Computed values

[DFT-PBEsol] full-Heusler TiMn2Ge in Fm-3m: volume = 12 Å³/atom
[DFT-r2SCAN] As4 B1 Ga2 In1 in No. 160: volume = 22 Å³/atom
[DFT-PBEsol] Cs2UO4 in I4/mmm: volume = 20 Å³/atom
[LAK] Ca2Pb4Te2Se3S in Pmmm: volume = 32 Å³/atom
[DFT-r2SCAN] Cu4Zn3 in C2/m: volume = 12 Å³/atom
[HSE12s] Fe1 Ge1 Sc1 Si1 Zr1 in No. 8: volume = 16 Å³/atom
[DFT-PBEsol] BaCdS2 in Pnma: volume = 26 Å³/atom; vs experimental value: volume = 26.38 Å³/atom (diffraction)
[DFT-PBEsol] ordered Ta1.5Nb1.5Pd in No. 155: volume = 17 Å³/atom
[DFT-r2SCAN] As2 Ru2 Sc1 in No. 69: volume = 17 Å³/atom
[MACE-MPA-0 (machine-learned potential)] Ag1 Al1 Si1 Te4 in No. 82: volume = 32 Å³/atom
[DFT-PBEsol] SrMgGe in Pnma: volume = 25 Å³/atom
[DFT-PBEsol] Cr4 S8 Sn1 in No. 216: volume = 19 Å³/atom
[HISS] Pd1 V7 in No. 229: volume = 13 Å³/atom
[r²SCAN+SOC] Ge4 Ir1 Rh1 in No. 141: volume = 17 Å³/atom
[DFT-PBEsol] Cs2Ge3Te5 in C2/m: volume = 37 Å³/atom
[DFT-HSE06] Cr3 Pt5 in No. 65: volume = 15 Å³/atom